Computed values

monoclinic LiGa(SeO4)2 (space group C2/m)
functional: HSE06 hybrid DFT
theoretical smallest valence-to-conduction band separation at the same k-point: 4.72 eV
theoretical fundamental gap including spin–orbit effects: 4.63 eV

orthorhombic Sr2ZnP2 (space group Cmc2_1)
functional: GW (G0W0 from r²SCAN)
theoretical smallest valence-to-conduction band separation at the same k-point: 1.72 eV
renormalisation factor Z at the valence-band maximum: 0.76
QP renormalization factor Z_CBM: 0.78
theoretical fundamental gap including spin–orbit effects: 1.72 eV
theoretical lowest direct bandgap including spin-orbit interaction: 1.72 eV

CaIn2O4 (space group Cmcm)
functional: GW (G0W0 from r²SCAN)
theoretical smallest valence-to-conduction band separation at the same k-point: 3.75 eV
renormalisation factor Z at the valence-band maximum: 0.77
QP renormalization factor Z_CBM: 0.83
theoretical fundamental gap including spin–orbit effects: 3.61 eV
theoretical lowest direct bandgap including spin-orbit interaction: 3.75 eV
observed: CaIn2O4 (Pnma): band gap = 3.2 eV (powder, approximate, RuO2-loaded photocatalyst); CaIn2O4 (orthorhombic, Pnma): band gap = 3.88 eV (powder, diffuse reflectance)

CrPSe2S2 (space group C2/m)
functional: HSE06 hybrid DFT
theoretical smallest valence-to-conduction band separation at the same k-point: 1.95 eV

monoclinic Ca2ZnSbP (space group P2_1/m)
functional: HSE06 hybrid DFT
theoretical smallest valence-to-conduction band separation at the same k-point: 1.35 eV
theoretical fundamental gap including spin–orbit effects: 0.90 eV
theoretical lowest direct bandgap including spin-orbit interaction: 1.32 eV

monoclinic AsI (space group C2/m)
functional: r²SCAN+rVV10
theoretical smallest valence-to-conduction band separation at the same k-point: 0.98 eV
theoretical fundamental gap including spin–orbit effects: 0.88 eV

Li2TcBr6 (space group R-3)
functional: HSE06 hybrid DFT
theoretical smallest valence-to-conduction band separation at the same k-point: 2.77 eV

Fe4O4(AsO4)3 (space group P-43m)
functional: HSE06 hybrid DFT
theoretical smallest valence-to-conduction band separation at the same k-point: 1.58 eV

orthorhombic Ti7Sn3O20 (space group Cmmm)
functional: HSE06 hybrid DFT
theoretical smallest valence-to-conduction band separation at the same k-point: 3.30 eV
theoretical fundamental gap including spin–orbit effects: 3.30 eV
theoretical lowest direct bandgap including spin-orbit interaction: 3.30 eV

orthorhombic neptunium sesquisulfide (space group Pnma)
functional: HSE06 hybrid DFT
theoretical smallest valence-to-conduction band separation at the same k-point: 0.39 eV

trigonal ErTmO2(CN2) (space group P3m1)
functional: HSE06 hybrid DFT
remark: 4f levels left out
theoretical smallest valence-to-conduction band separation at the same k-point: 5.25 eV

monoclinic LiSn2F5 (space group Cc)
functional: HSE06 hybrid DFT
theoretical smallest valence-to-conduction band separation at the same k-point: 4.64 eV
theoretical fundamental gap including spin–orbit effects: 4.16 eV
theoretical lowest direct bandgap including spin-orbit interaction: 4.59 eV

orthorhombic Rb2K2F5 (space group Cmce)
functional: HSE06 hybrid DFT
theoretical smallest valence-to-conduction band separation at the same k-point: 0.09 eV

monoclinic Ba3Ce2O6 (space group C2/m)
functional: HSE06 hybrid DFT
theoretical smallest valence-to-conduction band separation at the same k-point: 1.15 eV

triclinic C16H28Cl2N4PdS2 (space group P-1)
functional: HSE06 hybrid DFT
theoretical smallest valence-to-conduction band separation at the same k-point: 4.21 eV
theoretical fundamental gap including spin–orbit effects: 4.18 eV

monoclinic SnV2(PO4)3 (space group C2)
functional: HSE06 hybrid DFT
theoretical smallest valence-to-conduction band separation at the same k-point: 1.99 eV
theoretical fundamental gap including spin–orbit effects: 1.97 eV

YAsSe4 (space group P-1)
functional: HSE06 hybrid DFT
theoretical smallest valence-to-conduction band separation at the same k-point: 1.39 eV
theoretical fundamental gap including spin–orbit effects: 1.32 eV

Ag3MnSc3S8 (space group R-3m)
functional: HSE06 hybrid DFT
theoretical smallest valence-to-conduction band separation at the same k-point: 0.94 eV

LaAsP (space group P21/c)
functional: HSE06 hybrid DFT
theoretical smallest valence-to-conduction band separation at the same k-point: 1.24 eV
theoretical fundamental gap including spin–orbit effects: 0.31 eV

orthorhombic Rb2CrCl4F2 (space group Fmmm)
functional: r²SCAN+U+rVV10
theoretical smallest valence-to-conduction band separation at the same k-point: 0.62 eV

rhombohedral ordered Sr0.5Ca0.5AgBr3 (space group R3)
functional: HSE06 hybrid DFT
theoretical smallest valence-to-conduction band separation at the same k-point: 3.43 eV
theoretical fundamental gap including spin–orbit effects: 3.41 eV

Ba2CuMgCr2F14 (space group C2/c)
functional: HSE06 hybrid DFT
theoretical smallest valence-to-conduction band separation at the same k-point: 4.43 eV

monoclinic Li3AmBr6 (space group C2)
functional: HSE06 hybrid DFT
theoretical smallest valence-to-conduction band separation at the same k-point: 2.54 eV

monoclinic RbZnNiCl6 (space group C2)
functional: HSE06 hybrid DFT
theoretical smallest valence-to-conduction band separation at the same k-point: 1.50 eV